BaPtAuBiSb (P2₁/m) | r2SCAN meta-GGA | V/N 26 A^3/atom
ordered Cd₀.₂₅Zn₀.₇₅S (R3m) | r2SCAN+D3(BJ) | V/N 21 A^3/atom
zirconium tin germanide Zr₆Sn₂Ge (P-62m) | DFT (PBEsol) | V/N 21 A^3/atom
lanthanum ruthenium telluride La₅RuTe₄ (I4/m) | r2SCAN meta-GGA | V/N 34 A^3/atom
Pd-Pt-Zn compound Pd₄Pt₄Zn₃ (Cm) | PET-OMAD-S (machine-learned potential) | V/N 14 A^3/atom
magnesium vanadium oxide MgV₂O₅ (Cmcm) | HSE06 hybrid DFT | V/N 13 A^3/atom
MnFePtNi3 (P4mm) | MACE-MPA-0 (machine-learned potential) | V/N 12 A^3/atom
ordered ZrTe₀.₅Se₁.₅ (Pmn2₁) | r2SCAN+D3(BJ) | V/N 28 A^3/atom
CsKSSe (P3m1) | r2SCAN meta-GGA | V/N 38 A^3/atom
niobium telluride Nb₅Te₄ (I4/m) | HSE06 hybrid DFT | V/N 22 A^3/atom [experimental value: volume = 21.63 Å³/atom (diffraction)]
Li₂TlAsS₄ (I-42m) | r2SCAN meta-GGA | V/N 23 A^3/atom
bct silicon (I4/mmm) | DFT (PBEsol) | V/N 21 A^3/atom [experimental value: Si (Fd-3m): volume = 20.02 Å³/atom (diffraction)]
cubic BAs (F-43m) | MACE-MPA-0 (machine-learned potential) | V/N 14 A^3/atom [experimental value: volume = 13.63 Å³/atom (diffraction)]
strontium telluride Sr₄Te₃ (R-3m) | DFT (PBEsol) | V/N 40 A^3/atom
Hf-W-Al compound Hf₂WAl₃ (R-3m) | HSE06 hybrid DFT | V/N 17 A^3/atom
Sc-Pt-Ni-Zn compound Sc₂PtNiZn₄ (Amm2) | r2SCAN+rVV10 | V/N 16 A^3/atom